Computed values

hexagonal Ti6ZnSb in P-6m2, hexagonal, at 7.5 gigapascals by r2SCAN meta-GGA → unit cell dimension a 5.665 angstrom, cell parameter along the c axis 4.623 angstrom, crystal density 6.130 g/cm³, avg. NN distance rNN 2.821 angstrom, mean distance between the zinc site and the 12 closest atoms 2.828 angstrom
orthorhombic BaTi2V2O9 in Pmmn, orthorhombic by PBE+U → unit cell dimension a 3.817 angstrom, unit cell dimension b 14.61 angstrom, cell parameter along the c axis 6.377 angstrom
L12 Fe3Ga in Pm-3m by DFT (PBEsol) → unit cell dimension a 3.618 angstrom, crystal density 8.319 g/cm³, avg. NN distance rNN 2.558 angstrom, minimum first-shell coordination distance d_min of Ga 2.558 angstrom, longest Ga bond length in the first coordination shell 2.558 angstrom [experimental value: a = 3.701 Å (diffraction)]
monoclinic ordered MoS0.25Se1.75 in Cm, monoclinic, biaxially strained by +2.4% in the (100) plane by PBE+D3(BJ) → unit cell dimension a 25.74 angstrom, unit cell dimension b 3.340 angstrom, cell parameter along the c axis 5.782 angstrom, crystal density 6.640 g/cm³, avg. NN distance rNN 2.511 angstrom, minimum first-shell coordination distance d_min of Mo 2.419 angstrom
orthorhombic SiO2 in P212121, orthorhombic by DFT (PBE) → unit cell dimension a 7.098 angstrom, unit cell dimension b 7.188 angstrom, cell parameter along the c axis 7.189 angstrom, crystal density 2.176 g/cm³, avg. NN distance rNN 1.626 angstrom, minimum first-shell coordination distance d_min of O 1.625 angstrom [experimental value: a = 7.09, b = 7.22, c = 7.3 Å (diffraction, on the paper's own axes), density = 2.239 g/cm³ (β-tridymite, 428 K)]
orthorhombic In2TaVO8 in Amm2, orthorhombic by DFT (PBEsol) → unit cell dimension a 6.660 angstrom, unit cell dimension b 5.902 angstrom, cell parameter along the c axis 8.662 angstrom, crystal density 5.750 g/cm³, avg. NN distance rNN 1.832 angstrom, minimum first-shell coordination distance d_min of Ta 1.810 angstrom
orthorhombic Cr2GeO5 in Cmc21, orthorhombic by PBE+U → unit cell dimension a 14.25 angstrom, unit cell dimension b 5.474 angstrom, cell parameter along the c axis 5.163 angstrom
orthorhombic BaPbO2 in Pma2, orthorhombic, +3% uniaxial deformation along [100] by rev-vdW-DF2 → unit cell dimension a 5.399 angstrom, unit cell dimension b 5.550 angstrom, cell parameter along the c axis 5.408 angstrom, crystal density 7.718 g/cm³, avg. NN distance rNN 2.363 angstrom, minimum first-shell coordination distance d_min of O 2.244 angstrom
orthorhombic Ba2PrNiSe5 in Cmc21, orthorhombic by DFT (PBE) → unit cell dimension a 4.309 angstrom, unit cell dimension b 19.00 angstrom, cell parameter along the c axis 13.54 angstrom
tetragonal Ba2TiMoO6 in P4/mmm, tetragonal, -1.2% uniaxial deformation along [110] by DFT (PBEsol) → unit cell dimension a 3.972 angstrom, cell parameter along the c axis 8.083 angstrom, crystal density 6.701 g/cm³, avg. NN distance rNN 2.150 angstrom, minimum first-shell coordination distance d_min of Ti 1.986 angstrom, longest Ti bond length in the first coordination shell 2.005 angstrom
D023 Pd3Tl, biaxially strained by +1.5% in the (110) plane by DFT (PBEsol) → unit cell dimension a 4.099 angstrom, cell parameter along the c axis 15.56 angstrom, crystal density 13.31 g/cm³, avg. NN distance rNN 2.820 angstrom, minimum first-shell coordination distance d_min of Pd 2.815 angstrom, longest Pd bond length in the first coordination shell 2.944 angstrom [experimental value: unstrained Pd3Tl (I4/mmm): a = 4.107, c = 15.303 Å (X-ray and neutron powder diffraction)]
tetragonal CuSn3O4 in P4mm, tetragonal by r²SCAN+D3(BJ) → unit cell dimension a 3.803 angstrom, cell parameter along the c axis 9.030 angstrom, crystal density 6.150 g/cm³, avg. NN distance rNN 2.114 angstrom, minimum first-shell coordination distance d_min of Sn 2.209 angstrom, longest Sn bond length in the first coordination shell 2.231 angstrom